Crystal	Space group	System	Functional	Result	lab value
BaSe	P63/mmc	-	BEEF-vdW	volume per atom 37 Å3/atom	BaSe (Fm-3m): volume 35.94 Å³/atom (diffraction)
CoPd5	R32	-3% biaxial strain in the (0001) plane	PBEsol	DOS near E_F (about ±0.2 eV) 1.226 states/eV per atom; electron spin polarization in an energy window around E_F -58.76 %; highest spin moment of any atom 2.223 μ_B; E_strain 32.29 meV/atom; half-trace of the in-plane stress tensor (compression negative) -13.21 GPa	-
tetragonal Cu8Ga	I4/mmm	-	MACE-MPA-0 (machine-learned potential)	Voigt–Reuss–Hill shear modulus 42.86 GPa; isotropic Young's modulus in the Voigt–Reuss–Hill (VRH) scheme 115.4 GPa; stiffness matrix element C11 211.5 GPa; stiffness matrix element C12 51.63 GPa; stiffness matrix element C13 111.3 GPa; stiffness matrix element C33 156.5 GPa	-
potarite (PdHg)	P4/mmm	-	LDA	DOS near E_F (about ±0.2 eV) 0.266 states/eV per atom; ⟨v_F⟩ 10.11 10⁵ m/s	-